First-principles data

Formula, Symmetry, System, experiment, Theory, Remark, Result
orthorhombic Sn8AuSb, C222, -, -, GGA-PBEsol, -, density of states within about 0.2 eV of the Fermi level 0.475 states/eV per atom
MoSeTe, P63mc, -, -, LDA, doubtful: it includes the strain energy of another functional's geometry, formation energy -0.50 eV/atom
rhombohedral InZnScO4, R3m, under +1.5% shear between [0001] and [11-20], -, LDA, -, energy relative to the unstrained cell 0.463 meV/atom; shear stress 0.806 GPa
SiC, P63/mmc, -, -, PW91, doubtful: it includes the strain energy of another functional's geometry, energy relative to the P63mc structure 814.3 meV/atom
GaIn4AlTe3Se3, -, "sheet, in-plane εxx = εyy = +0.75%", -, HSE06@PBE, -, theoretical band gap 2.01 eV
half-Heusler NiZrGe, F-43m, -, -, GGA-PBEsol, without LO-TO splitting, highest zone-center phonon 254 cm-1
monoclinic LiPSe2, Cc, -, -, r2SCAN+D3(BJ), -, volume 21.0 Å³/atom
Cs2AgYCl6, Fm-3m, -, -, LDA, -, electron effective mass 0.36 m_e
ScAl2N3, P63mc, +2.25% shear strain between [1-100] and [11-20], -, r²SCAN, -, static dielectric constant 10.1
SrCo2As2, I4/mmm, +6.75% shear strain between [001] and [110], -, LDA, -, magnetic moment 0.12 μB/atom
trigonal Hg2AsI, P3m1, -, -, WC, -, density of states within about 0.2 eV of the Fermi level 0.309 states/eV per atom; mean Fermi velocity 6.602 10⁵ m/s
rhombohedral CaCN2, R-3m, uniaxial strain ∥ [11-20]: +1.2%, -, GGA-PBE, -, lowest optical phonon at the zone centre (negative if imaginary) 230.6 cm⁻¹; mean electronic relative permittivity 3.333; long-wavelength refractive index (mean over directions) 1.826
rhombohedral Zn17La2, R-3m, -, volume = 16.89 Å³/atom (diffraction), SevenNet-0 (machine-learned potential), -, volume 17.0 Å³/atom
orthorhombic AlGaNAs, Pmm2, cell parameters taken from GaAlNSb, -, r²SCAN, -, mean distance to the nearest neighbour 2.164 Å; mean distance from the As site to its 6 nearest neighbours 2.787 Å
WTeO6, P4cc, -, -, r²SCAN, -, formation energy -1.61 eV/atom
hexagonal MoN, P63mc, -, -, GGA-PBEsol, -, volume 11.6 Å³/atom
tetragonal Sc2O2Se, I4/mmm, under 9 GPa pressure, -, AM05, -, theoretical band gap 1.23 eV
trigonal Sn4ZrS8Se2, P3m1, "(0001) biaxial strain, ε∥ = +1.5%, ε⊥ = 0", -, r2SCAN+rVV10, -, electron effective mass 0.61 m_e
PbGePAs, R3m, -, -, GLLB-SC, -, electron effective mass 0.35 m_e
trigonal Al3Cu2, P-3m1, -, -, LDA, -, density of states within about 0.2 eV of the Fermi level 0.247 states/eV per atom
Ba2ZrTiTe6, P-3m1, -, -, GGA-PBEsol, -, volume 31.6 Å³/atom
tetragonal PbHfCa2O6, P4/mmm, cell parameters taken from Ca2TiPbO6, -, GGA-PBEsol, doubtful, hole mass (harmonic mean over directions) 0.557 m_e
monoclinic AlGa5SbAs5, Pm, -, -, GFN1-xTB (tight binding), without LO-TO splitting, highest zone-center phonon 345 cm-1
FePtNi2, P3m1, -, -, GGA-PBE, -, "Drude plasma energy (along c) 4.056 eV; resistivity times mean free path, ρλ (mean over directions) 7.396 10⁻¹⁶ Ω m²; resistivity times mean free path, ρλ (in the basal plane) 5.750 10⁻¹⁶ Ω m²; resistivity times mean free path, ρλ (along c) 17.31 10⁻¹⁶ Ω m²"